Computed values

rock-salt NbC [Fm-3m]; PET-OMAD-S (machine-learned potential); VRH shear modulus G: 133.9 GPa; Hill-averaged Young's modulus: 343.7 GPa; second-order elastic constant C$_{11}$: 535.1 GPa; second-order elastic constant C$_{12}$: 129.5 GPa; second-order elastic constant C$_{44}$: 100.8 GPa; isotropic Poisson ratio (VRH): 0.284 [experimental value: shear modulus 188 GPa (B1, 300 K), Young's modulus 455 GPa (nanoindentation), C11 620 GPa (rock salt, single crystal), C12 200 GPa (rock salt, single crystal), C44 150 GPa (rock salt, single crystal), Poisson's ratio 0.22 (experiment of Brown et al. 1966)]
FeB-type lanthanum monosilicide [Pnma, #62]; PET-OMAD-S (machine-learned potential); VRH shear modulus G: 31.83 GPa; Hill-averaged Young's modulus: 82.29 GPa; isotropic Poisson ratio (VRH): 0.293; longitudinal wave velocity of the polycrystalline aggregate: 4.406 km s⁻¹; transverse acoustic velocity v$_{T}$ in polycrystalline form: 2.385 km s⁻¹; θ$_{D}$^el: 271.8 K [experimental value: Debye temperature 317 K (ceramic, calorimetric, heat capacity)]